formula, space group, case, method, calculated band gap [eV], lab value
wurtzite ZnSe, No. 186, uniaxial [0001] strain of -0.8%, LDA, 1.56, "unstrained ZnSe (wurtzite, P63mc): band gap = 2.8 eV (300 K, direct)"
ordered Ga0.75Al0.25Sb, No. 8, -, HSE06@PBE, 0.86, -
Ga, Fm-3m, -, LAK, 0.00, "Ga (Cmce): band gap = 0 eV (a metal, no gap)"
Bi2TeI, No. 166, ε_biax = -1.2% in the (0001) plane, LDA (VWN), 0.00, -